formula, symmetry, system, functional, volume [Å³/atom], experiment
HgAs2O6, P-31m, (0001) plane strained biaxially by +0.75%, DFT-PBEsol, 11.7, "unstrained HgAs2O6 (P-31m): volume 11.28 Å³/atom (293 K, diffraction)"
CsRbI8, Pc, -, DFT (LDA), 41.7, -